NaCl-type gallium monotelluride by r2SCAN+rVV10 -> V/N 24.7 Å³ per atom; vs measured: GaTe (C2/m): volume 29.94 Å³/atom (diffraction)
Co2MnPb in Fm-3m, no. 225 by r2SCAN -> largest atomic magnetic moment 3.56 Bohr magnetons, net magnetization 1.15 T, absolute DOS spin polarization at EF 22 %, energy advantage of parallel spin alignment over the best alternative arrangement 62 meV per magnetic atom
Zn3BeTe4 in P-43m by r2SCAN0 (remark: without LO-TO splitting) -> highest-frequency Γ mode without LO–TO splitting 421 cm^-1
lanthanum copper oxytelluride (LaCuOTe) in P4/nmm, no. 129 by r2SCAN -> lowest mode Grüneisen parameter among Γ-point phonons above 50 cm⁻¹ 0.55, mode Grüneisen parameter of the highest-frequency zone-center phonon 0.55, pressure coefficient dν/dP of the highest optical mode at Γ 3.19 cm⁻¹ per GPa, highest Γ-point phonon frequency without LO–TO splitting 410 cm^-1, pressure coefficient of the highest-frequency Raman-active mode 4.59 cm⁻¹ per GPa, bulk modulus under hydrostatic pressure 71 GPa